First-principles data

compound & symmetry & case & lab value & functional & remark & result \\
\hline
LaSnBi & Cmcm & (111) surface & - & r²SCAN & - & specific surface energy 0.75 J m⁻² \\
MnNbO$_{4}$ & No. 2 & - & - & r2SCAN+U with the gap of HSE06, with independent particles & - & Im(ñ) of the film at 193 nm 1.43; film n at 193 nm 2.52 \\
CuAu-I ordered InGaAs$_{2}$ & - & temperature: 300 & In0.5Ga0.5As (alloy, F-43m): thermal conductivity 0.05 W/(cm K) (polycrystal, lattice part, minimum of the alloy series) & Boltzmann equation in r2SCAN+rVV10 & - & average lattice thermal conductivity at 300 K (r2SCAN+rVV10) 20.5 W m-1 K-1; lattice thermal conductivity along the least conductive direction at 300 K (BTE, r2SCAN) 18.69 W m-1 K-1; ratio of maximum to minimum directional lattice thermal conductivity at 300 K from the Boltzmann transport equation with the r2SCAN functional 1.15; mean relative phonon linewidth at 300 K (BTE, r2SCAN) 0.83 %; relative coherence contribution to the lattice thermal conductivity at 300 K (BTE, r2SCAN) 0.25 % \\
monoclinic BCCuF₄N₂O & Cm & - & - & r2SCAN+U+rVV10 & - & theoretical minimum direct band gap 4.30 eV \\
Y$_{2}$Ag$_{7}$O$_{2}$Br$_{7}$Cl$_{2}$ & No. 139 & - & - & r2SCAN with the gap of HSE06, with independent particles & - & Im(ñ) of the film at 193 nm 1.16; film n at 193 nm 2.22 \\
Ba$_{3}$BiN & No. 166 & temperature: 600, bands: hse06, carriers: holes, doping: 19 & - & perturbation theory (r2SCAN) & - & ion-clamped dielectric constant passed to AMSET 9.8 \\
rhombohedral BaTiO3 & R3m & - & - & a fit to the RPA's screening (on r2SCAN's bands) & - & inverse screening radius 1.44 Å⁻¹ \\
CdAlSiAs3 & Cc & - & - & HSEsol & - & volume 23.1 Å³/atom \\
Fe$_{3}$Ga$_{2}$Si$_{3}$ & No. 2 & - & - & r²SCAN & - & density 6.67 g/cm³; energy above the lowest-energy combination of other phases 68 meV per atom; cohesive energy E$_{c}$ 4.36 eV/atom \\
PtS & P42/mmc & gap: G0W0, wavelength: 193, period: 100, width: 30, height: 150 & - & r2SCAN with the gap of G0W0 from r2SCAN, with independent particles & - & film n at 193 nm 2.29; Im(ñ) of the film at 193 nm 1.29 \\
Zr$_{2}$Al & No. 65 & - & - & r²SCAN & the magnetic order is undecided & magnetic moment per atom 0.00 μ_B/atom \\
Cs2W3Mo3Se6 & P-6 & - & - & r2SCAN+rVV10 & - & volume 25.4 Å³/atom \\
LiVMo2Se6 & P63/mcm & - & - & r²SCAN & - & bulk modulus 45 GPa \\
PaAu$_{2}$Sn & No. 139 & - & - & Meep, on r2SCAN & - & dense-line contrast of the mask 94.2 %; two-pitch best-focus delta of the mask 7.4 nm \\
Cu(BF$_{4}$)F & No. 15 & - & - & r2SCAN+U+rVV10 & - & density 3.43 g/cm³; energy above the lowest-energy combination of other phases -39 meV per atom \\
CuSe2 & Pa-3 & - & CuSe2 (Pnnm): volume 19.43 Å³/atom (diffraction) & r²SCAN & - & volume 19.2 Å³/atom \\
BaS$_{7}$ & No. 5 & - & - & r²SCAN & - & density 2.60 g/cm³; energy above the lowest-energy combination of other phases 36 meV per atom; cohesive energy E$_{c}$ 3.44 eV/atom \\
BaZrCl$_{6}$ & No. 148 & - & - & r2SCAN+rVV10 & - & dn_avg/dP 37.90 10⁻³ per GPa; maximum acousto-optic figure of merit M$_{2}$ for longitudinal waves 41.97 10⁻¹⁵ s³/kg; largest Brillouin scattering figure of merit n⁷p²/ρv 546 10⁻⁹ m² s/kg \\
MgTi(BO3)2 & R-3 & - & - & r²SCAN & - & density 3.46 g/cm³; energy above the lowest-energy combination of other phases 15 meV per atom; cohesive energy E$_{c}$ 6.50 eV/atom \\
CsCdTe2 & P21/c & (011) surface & - & r2SCAN+rVV10 & - & E$_{vac}$ − E$_{F}$ 3.45 eV \\
TlHfVO5 & P-1 & temperature: 300 & - & Boltzmann equation in PET-MAD, on a structure that the potential relaxed and DFT didn't & - & average lattice thermal conductivity at 300 K from the Boltzmann transport equation with a machine-learned potential 2.62 W m-1 K-1; maximum directional lattice thermal conductivity κ$_{lat}$ at T = 300 K (BTE with MLIP force constants) 3.08 W m-1 K-1; lattice contribution to the thermal conductivity at 300 K, minimized over direction (Boltzmann equation, ML interatomic potential) 2.10 W m-1 K-1; max/min LTC anisotropy at 300 K (MLIP-BTE) 1.47; orientation-averaged phonon thermal conductivity at 300 K excluding phonon-isotope scattering (BTE with MLIP force constants) 2.63 W m-1 K-1; mean relative phonon linewidth at 300 K (BTE, machine-learning potential) 2.43 % \\
YTiTaO6 & P2/m & (021) surface & - & r²SCAN & - & specific surface energy 0.89 J m⁻² \\
V$_{7}$O$_{12}$ & No. 148 & - & - & r²SCAN & - & magnetic moment per atom 0.58 μ_B/atom \\
Tm$_{2}$Mo$_{2}$O$_{7}$ & No. 1 & - & - & r2SCAN+U & - & density 7.94 g/cm³; energy above the lowest-energy combination of other phases 54 meV per atom \\
Sc2SbSe & R-3m & - & - & r²SCAN & - & volume 22.8 Å³/atom \\
ZnBeS$_{2}$ & No. 122 & temperature: 300 & - & HSE & - & maximum directional lattice thermal conductivity κ$_{lat}$ at T = 300 K (BTE with HSE06 force constants) 21.32 W m-1 K-1; isotopically pure mean κ$_{L}$ at 300 K (HSE06, BTE) 22.25 W m-1 K-1; relative weight of the four-phonon channel in the scattering of phonons that carry heat, from HSE06-based Boltzmann transport at 300 K 7.0 %; cutoff MFP giving half of the total lattice thermal conductivity at 300 K by the BTE with the HSE06 hybrid functional 246.4 nm; a-axis lattice thermal conductivity at 300 K (BTE, HSE06) 21.32 W m-1 K-1; b-axis lattice thermal conductivity at 300 K (HSE06, phonon BTE) 21.32 W m-1 K-1 \\
Y2Rh & Fm-3m & - & - & r²SCAN & - & density 5.95 g/cm³; energy above the lowest-energy combination of other phases 98 meV per atom; cohesive energy E$_{c}$ 5.13 eV/atom; total density of states (TDOS) at E$_{F}$ 1.04 per eV per atom \\
majindeite (Mg$_{2}$Mo$_{3}$O$_{8}$) & - & (10-13) face & - & r2SCAN+U & may be polar & specific surface energy 1.45 J m⁻² \\
MgO & No. 194 & temperature: 300 & MgO (Fm-3m): thermal conductivity 37.7 W/(m K) (298 K) & Boltzmann equation in PET-OMAD, on a structure that the potential relaxed and DFT didn't & - & fractional contribution of the wave-like channel to κ$_{ph}$ at T = 300 K from the BTE using a machine-learning potential (MLP) 0.29 %; MLIP-BTE ratio of four-phonon to total scattering for heat-conducting modes at T = 300 K 6.7 %; MLIP-BTE mean free path Λ$_{50}$ at 50% thermal conductivity accumulation at 300 K 74.3 nm; phonon thermal conductivity along a at 300 K from the BTE with MLIP force constants 50.91 W m-1 K-1; κ$_{lat}$ along the b axis at 300 K from the phonon Boltzmann equation with a machine-learned potential 50.91 W m-1 K-1; phonon thermal conductivity along the c axis at 300 K from the BTE with an ML potential 121.17 W m-1 K-1 \\
ZnGa$_{2}$GeN$_{4}$ & No. 82 & - & - & DD-r2SCANH with spin-orbit coupling & - & bandgap difference (lowest direct − fundamental, DD-r2SCANH) 0.00 eV \\
Ba$_{3}$Ge$_{4}$Si$_{2}$ & No. 157 & - & - & r²SCAN & - & magnetic moment per atom 0.00 μ_B/atom \\
Ta2MoTcNi2B4 & Pmm2 & - & - & r²SCAN & - & intrinsic resistivity at 300 K 49.5 μΩ·cm \\